Computed values

* BaCo2Si in P63/mmc, -3.6% biaxial strain in the (0001) plane, other dimensions held: DFT-HSE06 magnetic moment per atom 0.78 μB per atom
* NbCoSe2 in P-4m2, +3.6% biaxial strain in the (001) plane, other dimensions held: r2SCAN+rVV10 magnetic moment per atom 0.14 μB per atom
* Lu4SbSe3 in I4/mmm, #139: MACE-MPA-0 (machine-learned potential) ΔEf -1.44 eV/atom
* Ru-Co-Pt-Cu compound Ru2CoPt4Cu in P4/mmm, #123, -1.5% biaxial strain parallel to (001), zero out-of-plane strain: rVV10 electronic density of states near the Fermi level (within about 0.2 eV) 1.105 states/eV per atom, spin polarization P close to the Fermi level -12.83 %, largest local magnetic moment (spin contribution) 1.909 μB, E_MAE (easy axis > 0) -0.186 meV/atom, MCA energy density (+ easy axis, − easy plane) -2.087 MJ/m³, element-resolved orbital moment for the most magnetic element 0.057 μB
* Sc-Ag-In compound Sc5Ag4In in P4/mmm, #123: DFT (LDA) electronic density of states near the Fermi level (within about 0.2 eV) 0.895 states/eV per atom
* Ga2TeS in P4/mmm, on the lattice of Al2TeS: DFT-PBEsol lowest zone-centre optic mode frequency (negative when imaginary) -124.5 1/cm
* Cu-Al compound Cu5Al3 in P3m1, #156: DFT-HSE06 theoretical electronic band gap 0.00 eV
* C28H20N2O2S2 in P21/c, #14, at 1 GPa: r2SCAN+D3(BJ) length of lattice vector a 5.405 Å, b lattice parameter 11.14 Å, unit-cell edge length c 16.83 Å, mass per unit volume 1.607 g/cm^3, average nearest-neighbor distance 1.172 Å, d_min(C–first shell) 1.078 Å; vs measured: C28H20N2O2S2 (P21/c): a = 5.572 Å (single crystal, 123 K, single-crystal X-ray diffraction, on the paper's own axes)
* 1T-TaS2: rev-vdW-DF2 electronic density of states near the Fermi level (within about 0.2 eV) 0.493 states/eV per atom, average vF 5.327 10⁵ m/s
* Na3Ba3Sb2Bi in P-62m, #189: DFT-r2SCAN mean atomic volume 36.2 A^3/atom
* Lu2InGa2N5 in I4mm: DFT-HSE06 theoretical electronic band gap 1.53 eV
* calcium europium iron silicide (CaEuFe4Si4) in Cmmm, #65: MACE-MPA-0 (machine-learned potential) mean atomic volume 15.6 A^3/atom
* lithium silver hafnium telluride (LiAg3HfTe4) in P-43m, #215: DFT-PBEsol hole effective mass mh* harmonically averaged over directions 0.421 m0, G_Hill 11.74 GPa, polycrystalline Young's modulus (Hill) 31.52 GPa, elastic stiffness constant C11 52.14 GPa, elastic stiffness constant C12 24.06 GPa
* titanium nickel silicide (TiNi2Si6) in P-3m1, #164, (0001) plane strained biaxially by -3%: MACE-MPA-0 (machine-learned potential) mean atomic volume 13.9 A^3/atom
* C8H18N2Te4 in C2/m, +1.5% biaxial strain in the (100) plane, other dimensions held: r2SCAN+D3(BJ) average nearest-neighbor distance 1.229 Å, d_min(H–first shell) 1.055 Å, distance from H to its farthest first-shell neighbor 1.096 Å
* beryllium cadmium mercury selenide (Be6CdHgSe8) in F-43m, #216, in the unit cell of Be6CdHgS8: r2SCAN-L median optical excitation energy 6.508 eV
* CoReAs2 in P63/mmc: HSE12s (remark: doubtful: it relaxed to a cell whose proportions differ from the given one's by over 8%) theoretical electronic band gap 0.00 eV
* Cs2SnF2I4 in I4/mmm: DFT-PBEsol (remark: doubtful) hole effective mass mh* harmonically averaged over directions 0.832 m0
* GaAlAsSb in P2/m, #10: DFT-r2SCAN mass per unit volume 4.578 g/cm^3, average nearest-neighbor distance 2.533 Å, length of lattice vector a 7.285 Å, b lattice parameter 4.204 Å, unit-cell edge length c 7.353 Å, lattice parameter β (conventional cell) 109.1 deg
* rubidium vanadium bromide (Rb2VBr5) in I4mm, #107: DFT-PBEsol spin polarization P close to the Fermi level 100 %, largest local magnetic moment (spin contribution) 1.864 μB
* Bi2O2Se in I4/mmm, #139, [001]–[100] shear strain: +1.5%: DFT-r2SCAN effective mass of electrons 0.19 m0; vs measured: unstrained Bi2O2Se (body-centred tetragonal, I4/mmm): electron mass 0.14 m_e (single crystal, in the basal plane, 10 K, ARPES)
* Rb2Na2Pb4SbAs3 in Cm, #8, (001) plane strained biaxially by +1%: DFT-PBEsol (remark: doubtful: the gap is so narrow that the bands may be inverted) effective mass of electrons 0.25 m0
* Hf-Ru-Cu compound HfRu2Cu in P4/mmm, #123: DFT (LDA) mean atomic volume 14.0 A^3/atom
* Hf4BP3 in Pm-3m, #221, at 1.5 GPa: PET-OMAD-S (machine-learned potential) mean atomic volume 16.3 A^3/atom